DFT results

| formula | symmetry | system | functional | calculated energy band gap [eV] | measured |
|---|---|---|---|---|---|
| KFeS2 | P21/c, No. 14 | - | DFT (r2SCAN) | 1.4 | KFeS2 (C2/c): band gap = 0.35 eV |
| RbSrCl3 | R-3, No. 148 | start: r²SCAN | GW (G0W0 from r2SCAN) | 8.5 | - |
| Zn2PN3 | Cmc21, No. 36 | - | DD-RSH-CAM with spin-orbit coupling | 4.8 | band gap = 3.8 eV (powder, 295 K, diffuse reflectance) |
| LiAlS2 | Pna21, No. 33 | - | PBE0 | 6.1 | - |
| Ag3Cu2Au3S4 | R-3m, No. 166 | - | DD-r2SCANH with spin-orbit coupling | 1.8 | - |
| W5Si3-type V5Si3 | - | - | DFT (r2SCAN) | 0.0 | band gap = 0 eV (metallic, no gap) |
| NaAl4As3Te2 | Amm2, No. 38 | - | HSEsol | 1.1 | - |
| GeSiH2Cl6 | Pmn21 | start: r²SCAN | GW (G0W0 from r2SCAN) | 8.5 | - |
| NaTlCl2 | Cmcm, No. 63 | - | hybrid DFT (HSE06) | 4.2 | - |
| LiScTiO4 | Ima2, No. 46 | - | DFT (r2SCAN) | 3.2 | - |
| LiGdTi2O6 | Pmc21, No. 26 | - | r2SCAN+U | 3.7 | - |
| Y2HgO4 | Fd-3m | - | DFT (PBE) | 1.3 | - |
| SnTa2MoS6 | P6322, No. 182 | - | hybrid DFT (HSE06) | 1.1 | - |
| La2AgAl2Si | C2/m, No. 12 | - | DFT (r2SCAN) | 0.0 | - |
| RbScHf2O6 | P3m1, No. 156 | - | G0W0 with spin-orbit coupling | 5.8 | - |
| ReP3 | Pnma, No. 62 | - | hybrid DFT (HSE06) | 0.6 | - |